Simulation summary

At the r2SCAN+U level, VCo17O24 (space group P-3m1) shows a D_calc of 5.96 g/cc and a ΔE vs. competing phases of 19 meV/atom. According to DFT-r2SCAN, OsLi2O3 (space group C2/m) has an enthalpy of formation of -1.64 eV per atom. At the DFT-r2SCAN level, Pb5Br4F6 (space group I4/mmm) shows a bulk elastic modulus of 42 GPa. According to r2SCAN+rVV10, CdO (space group P63/mmc) has an atomic volume of 15.2 Å³ per atom. In the lab, CdO (Fm-3m) shows a volume of 12.95 Å³/atom (diffraction). At the DFT-r2SCAN level, SnBa (space group Cmcm) shows a magnetization M of 0.00 μB per atom. At the DFT-r2SCAN level, CoAsP2 (space group Immm) shows an enthalpy of formation of -0.39 eV per atom. According to DFT-r2SCAN, MnMg2SrH8 (space group P-3m1) has a D_calc of 2.82 g/cc, a ΔE vs. competing phases of -17 meV/atom and a cohesive energy (E_coh) of 2.63 eV per atom. At the r2SCAN+rVV10 level, Ba2AsH (space group P4/nmm) shows a magnetization M of 0.00 μB per atom. According to DFT-r2SCAN, Ir2YCa5 (space group P2/c) has a magnetization M of 0.00 μB per atom. According to DFT-r2SCAN, ZnPt(CN)2 (space group I4/mmm) has a D_calc of 5.79 g/cc, a ΔE vs. competing phases of 436 meV/atom and a cohesive energy (E_coh) of 5.11 eV per atom. According to DFT-PBE, Pb2LiCs (space group Fd-3m) has an atomic volume of 40.7 Å³ per atom. According to HSEsol, Sr3BiO3Br3 (space group Cm) has a magnetization M of 0.00 μB per atom. At the r2SCAN+U+rVV10 level, TiMoCl6 (space group C2) shows an atomic volume of 24.4 Å³ per atom. At the DFT-r2SCAN level, Ni3Te2S2 (space group R-3c) shows a magnetization M of 0.00 μB per atom. At the DFT-r2SCAN level, double perovskite ReFeCa2O6 shows a D_calc of 6.06 g/cc and a cohesive energy (E_coh) of 5.72 eV per atom. According to DFT-PBE, MgSc3H4 (space group P4/mmm) has a magnetization M of 0.00 μB per atom. According to DFT-r2SCAN, IrMoSi (space group Pnma) (NM calculation) has an enthalpy of formation of -0.55 eV per atom. According to DFT-r2SCAN, TiZr2B6 (space group P6/mmm) has an enthalpy of formation of -1.05 eV per atom. At the DFT-PBE level, AlInF4 (space group F-43m) shows a magnetization M of 0.00 μB per atom. At the DFT-r2SCAN level, Mn5(SO4)6 (space group P-1) shows a largest atomic magnetic moment of 4.27 Bohr magnetons, a net magnetization of 0.00 T and a min(E_non-FM) − EFM of -6 meV per magnetic atom. At the DFT-r2SCAN level, YMnNi4 (space group F-43m) shows a D_calc of 7.70 g/cc, a ΔE vs. competing phases of 15 meV/atom, a cohesive energy (E_coh) of 4.64 eV per atom and an electronic DOS g(EF) of 0.82 per eV per atom. At the DFT-r2SCAN level, Y3Mn2CoSi3 (space group P4/nmm) shows an enthalpy of formation of -0.68 eV per atom. At the r2SCAN+U level, Cs2MnO3 (space group C2/m) shows a magnetization M of 0.00 μB per atom. According to DFT-r2SCAN, CaCu3Cr4O12 (space group Im-3) has an atomic volume of 9.4 Å³ per atom.